{"formula": "HfTa2W2C5", "sg": "Imm2", "xc": "PBEsol", "atomic volume [Å^3/atom]": 10.9}
{"formula": "Ba2TiVO6", "sg": "P4/mmm", "xc": "SevenNet-l3i5 (machine-learned potential)", "atomic volume [Å^3/atom]": 13.0}
{"formula": "Hf2ZrTiO8", "sg": "P-4m2", "case": "at 1.5 GPa", "xc": "PBE", "atomic volume [Å^3/atom]": 10.9}
{"formula": "GaScAl2O6", "sg": "Pmma", "case": "Pmma order with 67% unlike pairs", "xc": "r²SCAN", "atomic volume [Å^3/atom]": 9.3}
{"formula": "elemental chromium", "sg": "Im-3m", "case": "at 6 GPa", "xc": "CHGNet 0.3.0 (machine-learned potential)", "atomic volume [Å^3/atom]": 11.4, "experimental value": "Cr (Im-3m) at ambient pressure: volume 11.99 Å³/atom (diffraction)"}
{"formula": "Sn2SiGeO8", "sg": "Pmmm", "case": "-1% biaxial strain in the (001) plane", "xc": "PBEsol", "atomic volume [Å^3/atom]": 10.3}
{"formula": "SnWO5", "sg": "I4mm", "xc": "PBE", "atomic volume [Å^3/atom]": 19.1}
{"formula": "BaTmMn2O6", "sg": "Pmn21", "xc": "PBE+U", "atomic volume [Å^3/atom]": 12.1}
{"formula": "Hf2TaS5Se", "sg": "Cm", "case": "+3% biaxial strain in the (001) plane", "xc": "PBE+D3(BJ)", "atomic volume [Å^3/atom]": 21.9}
{"formula": "CdMnTe2", "sg": "P3m1", "xc": "PBE", "remark": "not the ground state", "atomic volume [Å^3/atom]": 33.8}
{"formula": "dilanthanum triselenide", "sg": "R-3m", "xc": "PBE+D3(BJ)", "atomic volume [Å^3/atom]": 31.9}
{"formula": "gamma-titanium monohydride", "sg": "P42/mmc", "case": "+3% biaxial strain in the (001) plane", "xc": "PW91", "atomic volume [Å^3/atom]": 10.3}
{"formula": "Cr2OSeI2", "sg": "Pmm2", "xc": "rev-vdW-DF2", "atomic volume [Å^3/atom]": 23.7}
{"formula": "Al8P2Bi3Sb3", "sg": "P3m1", "xc": "PBE", "atomic volume [Å^3/atom]": 28.7}
{"formula": "Nb2CO", "sg": "R-3m", "case": "-1% uniaxial strain along [1-100]", "xc": "SevenNet-l3i5 (machine-learned potential)", "atomic volume [Å^3/atom]": 11.6}
{"formula": "monoclinic ZrO2", "sg": "P21/c", "case": "+3% biaxial strain in the (001) plane", "xc": "PBEsol", "atomic volume [Å^3/atom]": 12.0, "experimental value": "unstrained ZrO2 (P21/c): volume 11.73 Å³/atom (298 K, diffraction)"}
{"formula": "Ta3Zr5Si8", "sg": "Pmm2", "xc": "PET-OMat-S (machine-learned potential)", "atomic volume [Å^3/atom]": 17.5}
{"formula": "orthorhombic SrCuO2", "case": "-1.5% biaxial strain in the (001) plane", "xc": "PBE", "atomic volume [Å^3/atom]": 14.4}
{"formula": "Cu2CdSnO4", "sg": "P-3m1", "case": "+3.6% biaxial strain in the (0001) plane", "xc": "PBEsol", "atomic volume [Å^3/atom]": 15.1}
{"formula": "Ni3Si2", "sg": "P-6m2", "xc": "LAK", "atomic volume [Å^3/atom]": 12.2}
{"formula": "YScBN3", "sg": "Imm2", "xc": "r²SCAN", "atomic volume [Å^3/atom]": 11.9}
{"formula": "InB2N2P", "sg": "P3m1", "xc": "r2SCAN+D4", "atomic volume [Å^3/atom]": 10.2}
{"formula": "ScTaFe3Pt3", "sg": "P-4m2", "case": "+2% biaxial strain in the (001) plane", "xc": "PET-OMat-S (machine-learned potential)", "atomic volume [Å^3/atom]": 14.9}
{"formula": "Fe3Co3Ni4", "sg": "P4mm", "xc": "MEAM (force field)", "atomic volume [Å^3/atom]": 11.3}
{"formula": "PtRhCu2", "sg": "R3m", "xc": "optB88-vdW", "atomic volume [Å^3/atom]": 13.6}
{"formula": "SnGe3Si2N8", "sg": "Pm", "xc": "PBEsol", "atomic volume [Å^3/atom]": 12.3}
{"formula": "SnGe", "sg": "Imm2", "xc": "GFN1-xTB (tight binding)", "atomic volume [Å^3/atom]": 28.3}
{"formula": "hcp elemental tantalum", "sg": "P63/mmc", "xc": "PBEsol", "atomic volume [Å^3/atom]": 18.1, "experimental value": "Ta (P-421m): volume 18.44 Å³/atom (295 K, diffraction)"}
{"formula": "Ti2W5", "sg": "Fmmm", "case": "+2% uniaxial strain along [100]", "xc": "EAM (force field)", "atomic volume [Å^3/atom]": 16.5}
{"formula": "Nb2CN", "sg": "R-3m", "case": "+2% biaxial strain in the (10-10) plane", "xc": "PBEsol", "atomic volume [Å^3/atom]": 11.1}
{"formula": "Li6SiWTe8", "sg": "P-42m", "case": "+1.6% biaxial strain in the (001) plane", "xc": "PBE", "atomic volume [Å^3/atom]": 37.5}
{"formula": "MgTi4O8", "sg": "R-3m", "xc": "PBEsol", "atomic volume [Å^3/atom]": 11.1}